DFT results

ZnSiN2 (I-42d); HSE06; theoretical direct band gap 4.77 eV
TiP₂TeSe₅ (Cc, No. 9); r2SCANh; theoretical direct band gap 1.85 eV; theoretical band gap with SOC 1.72 eV; theoretical density 3.78 g/cm3; formation energy ΔEcp relative to the most competing phases 35 meV per atom
PbRu2O6 (P-31m); HSE06; theoretical direct band gap 1.85 eV; theoretical density 6.84 g/cm3; formation energy ΔEcp relative to the most competing phases -18 meV per atom
CaY₂S₄ (I4̄m2, No. 119); HSE06; theoretical direct band gap 2.03 eV
In₂Ge₃Sb₂ (Pm, No. 6); HSE06+D3; theoretical direct band gap 0.10 eV; theoretical density 5.71 g/cm3
BaLaMnF₇ (P2₁/c, No. 14); HSE06; theoretical direct band gap 6.20 eV; theoretical density 5.18 g/cm3
Si3B2N6 (R-3c); HSE06; theoretical direct band gap 2.75 eV
MnGeO₄ (I4₁md, No. 109); HSE06; theoretical direct band gap 2.82 eV; theoretical band gap with SOC 2.45 eV
CaMg₂Se₃ (I4/mmm, No. 139); HSE06; theoretical direct band gap 3.00 eV; theoretical band gap with SOC 2.85 eV
MnTi₂O₆ (Pbcn, No. 60); HSE06; theoretical direct band gap 3.18 eV; theoretical density 4.68 g/cm3; formation energy ΔEcp relative to the most competing phases 41 meV per atom
Ba₄SnC₃ (C2/m, No. 12); HSE06; theoretical direct band gap 0.56 eV
Zn2OS (I-42d); HSE06; theoretical direct band gap 2.56 eV
m-zirconium(IV) oxide; HSE06; theoretical direct band gap 5.26 eV [measured: smallest direct gap = 5.3 eV (monoclinic, electron energy loss spectroscopy)]
SrHfS₄ (P4₂/mmc, No. 131); HSE06; theoretical direct band gap 1.07 eV
SrOs₂O₆ (R32, No. 155); HSE06; theoretical direct band gap 2.08 eV
ZnMn2WO6 (R3); r2SCAN+U+rVV10; theoretical direct band gap 2.28 eV
ScGe₃N₅ (Pbca, No. 61); r2SCAN; theoretical direct band gap 3.32 eV
Ga5As3P2 (Imm2); HSE06; theoretical direct band gap 1.78 eV; theoretical density 4.82 g/cm3; formation energy ΔEcp relative to the most competing phases 5 meV per atom [measured: GaAs0.6P0.4 (alloy, F-43m): band gap = 1.91 eV (300 K)]
YTi₁₅O₂₄ (R3̄, No. 148); r2SCAN+U; theoretical direct band gap 0.93 eV
NaCuTe (P4/nmm, No. 129); HSE06; theoretical direct band gap 1.75 eV; theoretical band gap with SOC 1.52 eV
MoP4 (Pmc21), no spin; r2SCAN+rVV10; theoretical direct band gap 0.63 eV
Si₂B₁₁P (Cm, No. 8); HSE06; theoretical direct band gap 3.23 eV
MgSe (magnesium selenide) (P4₂/mnm, No. 136); HSE06; theoretical direct band gap 3.61 eV; theoretical band gap with SOC 3.54 eV [measured: MgSe (zinc blende, F-43m): band gap = 4.05 eV (300 K)]
Sn₂SiO₄ (P4̄m2, No. 115); r2SCAN+rVV10; theoretical direct band gap 0.97 eV
In₂SnO₄ (P2₁2₁2₁, No. 19); r2SCAN+rVV10; theoretical direct band gap 1.88 eV
CuIn₃Te₅ (Cc, No. 9); r2SCAN+rVV10; theoretical direct band gap 0.69 eV
Li₅AsO (Pna2₁, No. 33); HSE06; theoretical direct band gap 2.53 eV; theoretical band gap with SOC 2.48 eV
KMn₂S₂ (I4/mmm, No. 139); HSE06; theoretical direct band gap 1.03 eV
Zn₃HfS₅ (P3m1, No. 156); r2SCAN+rVV10; theoretical direct band gap 1.28 eV
ordered Cs₀.₆Li₀.₄I (Pnma, No. 62); HSE06; theoretical direct band gap 4.70 eV; theoretical band gap with SOC 4.44 eV
TlFeO(CO3) (Pbca); r2SCAN+U; theoretical direct band gap 2.37 eV
Ta2VO7 (P21/c); r2SCAN+U+rVV10; theoretical direct band gap 0.43 eV